DFT results

tsumoite (BiTe) by PBE (remark: doubtful: it includes the strain energy of another functional's geometry) -> energy of formation -0.2 eV per atom [experimental value: formation enthalpy = -0.1762 eV/atom (298 K, EMF of concentration cells)]
AuAl (R-3m) by PBE -> energy of formation -0.3 eV per atom [experimental value: AuAl (β): formation enthalpy = -0.401 eV/atom]
hexagonal antiperovskite NaBa3N by optB88-vdW -> energy of formation -0.5 eV per atom
La2PbSnO6 (R-3) by LDA -> energy of formation -2.6 eV per atom
In4GeO8 (C2/m) by SevenNet-l3i5+D3(BJ) (machine-learned potential) -> energy of formation -1.6 eV per atom
Cu2InAlS4 (I-4) by r2SCAN (remark: doubtful: it includes the strain energy of another functional's geometry) -> energy of formation -0.8 eV per atom
Ag2BiAsSnS6 (P312) by MACE-MPA-0 (machine-learned potential) -> energy of formation -0.2 eV per atom
Co4Nb4Si7 (I4/mmm) by PBE -> energy of formation -0.7 eV per atom
AlTaS2Se2, sheet by PBE -> energy of formation -0.8 eV per atom
CsTlPtCl3Br3 (R3m) by PBE -> energy of formation -1.0 eV per atom
HfNbCo2Si2 (Pmc21) by SevenNet-0 (machine-learned potential) -> energy of formation -0.8 eV per atom
Pt3Se4Te2 (P-3m1) by PBE (remark: doubtful: it includes the strain energy of another functional's geometry) -> energy of formation -0.3 eV per atom